Computed values

At the GGA-PBEsol level, rutile O2Sn (-0.8% uniaxial strain along [001]) shows a volume of 12.1 Å³/atom. In the lab, unstrained O2Sn (P42/mnm) shows a volume of 11.92 Å³/atom (diffraction).
At the rSCAN level, L10 NiCu (P4/mmm) shows a volume of 10.9 Å³/atom.
At the GGA-PBE level, Ba3O9SnTi2 (P4/mmm) shows a volume of 13.6 Å³/atom.
According to GGA-PBE, O3WZn (R-3c) has a volume of 11.0 Å³/atom.
At the GGA-PBEsol level, MoCoAl10 (R-3) shows a volume of 14.9 Å³/atom.
At the rev-vdW-DF2 level, Cd3Y (Fm-3m) shows a volume of 22.9 Å³/atom. Measurements on it find a volume of 25.45 Å³/atom (diffraction).
At the PBE+D3(BJ) level, WSnS4 (P-6m2) shows a volume of 19.5 Å³/atom.
According to PBE+D3(BJ), InSn (P63/mmc) has a volume of 29.1 Å³/atom.
According to GGA-PBEsol, La2ScRuO6 (P4/mmm) has a volume of 12.5 Å³/atom.
At the r²SCAN level, AlNbO6Sr2 (P4/mmm) (-1% biaxial strain in the (100) plane) shows a volume of 11.9 Å³/atom.
At the SevenNet-l3i5 (machine-learned potential) level, NiPdSi2 (P21/m) shows a volume of 13.7 Å³/atom.
According to GGA-PBE, C5GeSi6 (Cm) (at 12 GPa) has a volume of 11.3 Å³/atom.
At the GGA-PBEsol level, B1 NZr (at 2 GPa) shows a volume of 11.6 Å³/atom. Experiment gives NZr (Fm-3m) at ambient pressure a volume of 11.99 Å³/atom (diffraction).
According to MACE-MPA-0 (machine-learned potential), B8CrMn (C2/m) (+1.2% uniaxial strain along [100]) has a volume of 7.5 Å³/atom.
At the MACE-MPA-0 (machine-learned potential) level, wurtzite BAs (P63mc) (+2.4% biaxial strain in the (0001) plane) shows a volume of 14.6 Å³/atom. As measured, unstrained BAs (F-43m) has a volume of 13.63 Å³/atom (diffraction).
At the GGA-PBE level, alpha-AlLiO2 (+1.6% uniaxial strain along [1-100]) shows a volume of 8.4 Å³/atom. Experimentally, unstrained AlLiO2 (P41212) has a volume of 10.43 Å³/atom (345 K, diffraction).
According to PET-OMat-S+D3(BJ) (machine-learned potential), AsI3 (R-3) has a volume of 36.4 Å³/atom. Measurements on it find a volume of 40.19 Å³/atom (diffraction).
According to PET-OMat-S (machine-learned potential), rock-salt NSc (+3% biaxial strain in the (001) plane) has a volume of 12.0 Å³/atom. In experiments on unstrained NSc (Fm-3m), the volume is 10.94 Å³/atom (diffraction).
At the PET-OMAD-S+D3(BJ) (machine-learned potential) level, MoS2Te2W (P-6m2) (-1% uniaxial strain along [0001]) shows a volume of 19.2 Å³/atom.
At the GGA-PBEsol level, AlAs2B (R3m) shows a volume of 18.1 Å³/atom.
At the PET-MAD-S 1.6 (machine-learned potential) level, GeSSeSn (R3m) (at 4 GPa) shows a volume of 22.3 Å³/atom.
According to GGA-PBE, OP2Si2 (Cmc21) (-1% biaxial strain in the (001) plane) has a volume of 18.7 Å³/atom.
According to PET-MAD-S 1.6 (machine-learned potential), GaN7Sc6 (Immm) (+0.5% biaxial strain in the (100) plane) has a volume of 11.1 Å³/atom.
According to PET-OMat-S (machine-learned potential), CrO6Sr2V (P4/mmm) (remark: not the ground state) has a volume of 11.9 Å³/atom.
At the EAM (force field) level, Al10CuPt4 (I4/mmm) (+2.4% uniaxial strain along [110]) shows a volume of 17.0 Å³/atom.
According to r²SCAN, C2HfNb (P4/mmm) has a volume of 11.8 Å³/atom.
According to PET-OMAD-S (machine-learned potential), PbSeSnTe (P21/m) (+1.2% biaxial strain in the (100) plane) has a volume of 30.2 Å³/atom.
According to r²SCAN, Ni8Ge3Si (P-6m2) has a volume of 11.3 Å³/atom.
At the PET-OMat-S (machine-learned potential) level, KMgSb (P4/nmm) shows a volume of 32.6 Å³/atom. Experiment gives KMgSb (P4/nmm) a volume of 31.65 Å³/atom (diffraction).
At the GGA-PBEsol level, CoNi2Si6 (Immm) (-1.5% uniaxial strain along [100]) shows a volume of 12.6 Å³/atom.
According to DFT-LDA, NbO6Sr2W (P4/m) (at 8 GPa) has a volume of 11.8 Å³/atom.
At the GGA-PBE level, GaInO4Zn (R3m) (+1.5% uniaxial strain along [1-100]) shows a volume of 12.2 Å³/atom.